First-principles data

Nd2CuSbSe5 in Pnma | r2SCAN+rVV10 (remark: without LO-TO splitting) | highest-frequency Γ mode without LO–TO splitting 243 1/cm
ScB2C2 in P4/mbm | r²SCAN | compression modulus 193 GPa
ordered SiTe0.5S1.5(11-2) slab in C2 | r²SCAN | surface energy per unit area 0.56 J/m2
CaPt2O4 in P42/mmc | r²SCAN | atomic volume 13.2 Å3/atom
Cu2Se in P21/c | HSE | computed energy band gap 0.73 eV; vs measured: Cu2Se (phase not stated): band gap = 1.4 eV (300 K, indirect)
Sr2ZrN2 in R-3m | vdW-DF3-opt2 | computed energy band gap 0.00 eV
Cr2SnO4 in R-3m | r2SCAN+U | largest local moment 2.48 μ_B | magnetization 0.00 T | energy change from FM to the most stable non-FM ordering -32 meV per magnetic atom
BiTeF in R-3m | r²SCAN | atomic volume 26.5 Å3/atom
A15 Zr3Hg | r²SCAN | atomic volume 21.8 Å3/atom; vs measured: volume = 21.48 Å³/atom (diffraction)
PdBe2 in Pnma | linear response in r2SCAN | electron-phonon coupling constant λ 0.39
BaCa4Ge2N6(001) slab in C2/m | r²SCAN (remark: may be polar) | surface energy per unit area 1.55 J/m2
Ba3Nb5O14N in Cm | r2SCANh | computed energy band gap 2.22 eV
Cs4Au3Cl in I4/mmm | r²SCAN | D_calc 5.11 g/cm3 | ΔE vs. competing phases 47 meV atom⁻¹
Sr2MgNiMn4O12 in C2/m | r²SCAN (remark: the magnetic order is undecided) | net magnetic moment μ 0.10 Bohr magnetons per atom
YTcRu in Cmcm, (011) surface | r²SCAN | surface energy per unit area 2.03 J/m2
SmNi2Si2(105) slab in I4/mmm, spin-restricted | GGA-PBEsol | work function Φ 3.82 eV
Ti3Mo4C7(01-15) slab in R-3m | r²SCAN | surface energy per unit area 2.94 J/m2
Fe5Co24 in I-43m | r²SCAN | modulus of elasticity in shear 71 GPa | Young's modulus 192 GPa
Cs7Pb7AsO12 in R3, temperature: 300 | Boltzmann equation in PET-MAD, on a structure that the potential relaxed and DFT didn't | average phonon linewidth-to-frequency ratio at 300 K from the Boltzmann transport equation with a machine-learned interatomic potential 8.13 %
GdLu3O6 in Ibca | HSE | computed energy band gap 5.15 eV
Fe5O8 in P43212 | r2SCAN+U | D_calc 4.66 g/cm3 | ΔE vs. competing phases 73 meV atom⁻¹
pyrite-type PdS2 in Pa-3, (511) surface | r²SCAN | surface energy per unit area 0.34 J/m2
SnI2 in P42/mnm | r²SCAN | atomic volume 44.4 Å3/atom
NbW3 in Fm-3m | r²SCAN | compression modulus 285 GPa
ScSe in P63/mmc | r²SCAN | modulus of elasticity in shear 49 GPa | Young's modulus 124 GPa
Bi3Rh3O11 in Pn-3 | GGA-PBEsol | atomic volume 11.7 Å3/atom
Ag2AuTaS4 in Pmn21 | r2SCAN+rVV10 | E_form -0.48 eV atom⁻¹
r-BN in R3m, gap: G0W0, wavelength: 193, period: 100, width: 30, height: 150 | r2SCAN with the gap of G0W0@r2SCAN, with independent particles | n_film(193 nm) 2.52 | k (film, λ = 193 nm) 0.00
Sc3Al8Ge in Cmmm, spin-restricted | r²SCAN | compression modulus 91 GPa
Ac4InTe3 in Pm-3m | r2SCAN+rVV10 | net magnetic moment μ 0.00 Bohr magnetons per atom
ordered Ga0.5Al0.5Te in R3m | r2SCAN+rVV10 | modulus of elasticity in shear 16 GPa | Young's modulus 41 GPa
Ta3Zn2InC in Fd-3m | r²SCAN | D_calc 12.62 g/cm3 | ΔE vs. competing phases 69 meV atom⁻¹ | E_coh per atom 5.56 eV atom⁻¹ | total DOS at the Fermi energy 0.32 per eV per atom